Simulation summary

* InGa3N4 (space group P3m1, No. 156): GFN1-xTB (tight binding) mean atomic volume 13.9 Å³/atom
* MnNbP2 (space group P-3m1), on the lattice of MnVP2: GGA-PBEsol total magnetic moment per atom 0.30 Bohr magnetons per atom
* stishovite (SiO2) (space group P42/mnm, No. 136), -2.4% uniaxial strain parallel to [110]: non-SCC DFTB (tight binding) energy relative to the unstrained structure 9.247 meV per atom, stress along the uniaxial loading direction (positive for tension) -17.01 GPa
* Ge2SbScSe5, 2D sheet, biaxial strain ε∥ = +2%: PET-OMAD-S (machine-learned potential) energy relative to the unstrained structure 4.792 meV per atom, mean in-plane stress (σxx + σyy)/2 (negative in compression) 2.504 N/m
* Sn4PbSe5 (space group I4/mmm, No. 139), -1.2% uniaxial strain parallel to [100]: PET-OMAD-S (machine-learned potential) mean atomic volume 26.6 Å³/atom
* Si2GeSn (space group P-4m2, No. 115), +1.6% uniaxial strain parallel to [110]: GGA-PBE mean atomic volume 25.0 Å³/atom
* monoclinic NbTe2, +1.6% (001) biaxial strain: PBE+D3(BJ) mean atomic volume 25.4 Å³/atom; vs lab value: unstrained NbTe2 (C2/m): volume = 26.20 Å³/atom (diffraction)
* LaGe2 (space group I4/mmm): GGA-PBE density of states within about 0.2 eV of the Fermi energy 0.513 states/eV per atom, average band velocity magnitude at EF 6.110 10⁵ m/s
* GaIn3Sb4 (space group Cm, No. 8): r²SCAN formation enthalpy -0.21 eV per atom
* LiGaAsCl (space group I212121): GGA-PBE (remark: without LO-TO splitting) maximum zone-center phonon frequency (no LO-TO splitting) 319 1/cm
* MoPAs (space group Cmc21, No. 36), +3.6% uniaxial strain parallel to [100]: r²SCAN longest P–X distance (X = first-shell neighbor) 2.508 Å, ⟨ε⊥⟩ -0.838 %
* W2Nb2S5TeSe2 (space group Pm, No. 6): r²SCAN+D3(BJ) computed energy band gap 0.00 eV
* MnCuTe2 (space group P-3m1): GGA-PBEsol total magnetic moment per atom 0.99 Bohr magnetons per atom
* BaSe3 (space group P-421m), +2.25% biaxial strain in the (001) plane, other dimensions held: GGA-PBEsol energy relative to the unstrained structure 7.331 meV per atom, average in-plane stress (tensile positive) 1.887 GPa
* Zr3HfO8 (space group P1, No. 1): GGA-PBE lattice parameter along the a axis 5.179 Å, cell parameter along the b axis 5.231 Å, cell length c 5.365 Å, D_calc 6.723 g cm⁻³, nearest-neighbor distance averaged over all atoms 2.091 Å, shortest Zr nearest-neighbour distance 2.057 Å
* TaNiAgZn (space group P4mm), at 8 GPa: r²SCAN computed energy band gap 0.00 eV